DFT results

compound & space group & theory & energy of Mn²⁺'s emission [eV] \\
\hline
Be2 Cd1 Se3 & Cmc21, orthorhombic & a hybrid's calculation of manganese's light (HSE06 ΔSCF on r²SCAN+U's structure, scaled to measurement) & 2.172 \\